First-principles data

OsAsSe [P2_1/c] was studied in DFT (PBEsol), where its computed band gap equals 1.01 eV.

A15 V3Au [Pm-3n] (+1% uniaxial strain along [001]) was studied in DFT (PBEsol), where its computed band gap equals 0.00 eV. In experiments on unstrained V3Au (A15, Pm-3n), the band gap is 0 eV (a metal, no gap).

Ag6SO6 [R-3] was studied in GW (G0W0@r2SCAN), where its computed band gap equals 0.96 eV.

Co2Ni2AgAl5 [P2/m] (at 6 GPa) was studied in LAK, where its computed band gap equals 0.00 eV.

Hg7O3Cl2 [Pbcm] ((001) biaxial strain, ε = -2%) was studied in DSH+SOC, where its computed band gap equals 2.25 eV.

Within DFT-LDA, the calcium silver tin arsenide Ca3Ag2Sn2As4 [P-3m1] ((0001) biaxial strain, ε = -0.5%) is found to have a computed band gap of 0.00 eV.

Within OFR2, the Mo-Pt-Co compound Mo3Pt4Co [Cmm2] is found to have a computed band gap of 0.00 eV.

the Hf-Zn compound Hf5Zn [P4/mmm] was studied in MS-PBEl, where its computed band gap equals 0.00 eV.

Within sX-LDA, C4H6I2N2Zn [Cmcm] (at a pressure of 0.5 GPa) is found to have a computed band gap of 4.61 eV.

Cd3Mg3S4Se2 [C2/m] was studied in N12-SX, where its computed band gap equals 1.80 eV.

Within N12-SX, Ga2InPAs2 [P3m1] ((0001) biaxial strain, ε = -1.5%) is found to have a computed band gap of 1.17 eV.

Hg4PbSe2Te3 [R3m] was studied in WC, where its computed band gap equals 0.00 eV.

the Sc-Zr-Ag compound Sc4ZrAg [P4/mmm] was studied in HSE06 hybrid DFT, where its computed band gap equals 0.00 eV.

Within PBEsol+DMFT, the Co-Pt compound Co2Pt3 [C2/m] is found to have a computed band gap of 0.00 eV.

InAsS3Se [P1] (lattice fixed to that of InPS3Se) was studied in DD-RSH-CAM, where its computed band gap equals 2.97 eV.

Within HSE06@PBE, α-aluminum fluoride [R-3c] is found to have a computed band gap of 10.18 eV. When AlF3 (R-3c) is measured, the band gap is 11.0 eV (approximate value).

the Y-Rh-Pt compound Y3Rh2Pt [P4/mmm] (lattice fixed to that of Sc3Rh2Pt) was studied in r2SCAN meta-GGA, where its computed band gap equals 0.00 eV.

Within HSE06+D3(BJ), SbSe2 [Pa-3] is found to have a computed band gap of 0.00 eV.

HgO [P3221] (+2% uniaxial strain along [11-20], other dimensions held) was studied in DFT-LDA, where its computed band gap equals 1.33 eV. When unstrained HgO (montroydite, Pnma) is measured, the band gap is 1.9 eV.

the Fe-Co-Pt compound Fe3Co4Pt3 [P3m1] was studied in r2SCAN meta-GGA, where its computed band gap equals 0.00 eV.

B8 magnesium telluride ((0001) biaxial strain, ε = +1.5%) was studied in LDA (VWN), where its computed band gap equals 0.65 eV. As measured, unstrained MgTe (phase not stated) has a band gap of 3.49 eV.

Within HSE06+D3(BJ), C12H4Cl4S4 [P2_1/c] (at a pressure of 2 GPa) is found to have a computed band gap of 3.23 eV.

ordered Cd0.75Zn0.25S0.25Se0.75 [P3m1] (uniaxial strain ε = +1.5% along [1-100]) was studied in OFR2, where its computed band gap equals 0.69 eV.

Within HSE06+D3, krypton (Kr) [P6_3/mmc] (at a pressure of 8 GPa) is found to have a computed band gap of 9.30 eV. When Kr (Fm-3m) at ambient pressure is measured, the band gap is 11.6 eV (exciton series limit in absorption and reflection).